Computed values

| Compound | Symmetry | System | Functional | Remark | Result | lab value |
|---|---|---|---|---|---|---|
| ordered In₀.₅Ga₀.₅P₀.₅As₀.₅ | R3m | (112̄0) surface plane, slab thickness = 4.1 Å | HSE06@PBE | - | calculated band gap 2.39 eV | - |
| MnP-type NiSi | Pnma | (0 0 1) surface plane, slab thickness = 5.6 Å | PBE | - | mean distance to the nearest neighbour 2.256 Å; distance between the film's outermost nuclei 4.175 Å; shortest distance between two atoms 2.239 Å | - |
| CdTe | - | v(Cd)⁰, simulation box of 32 atoms | WC | doubtful: the moment doesn't fit the electron count, so bands are partly filled on this k-mesh | net spin moment of the cell 0.841 μB; largest spin moment on one atom 0.090 μB | - |
| YAlSi | Cmcm | - | PBEsol | - | volume 19.2 Å³/atom | volume 19.57 Å³/atom (diffraction) |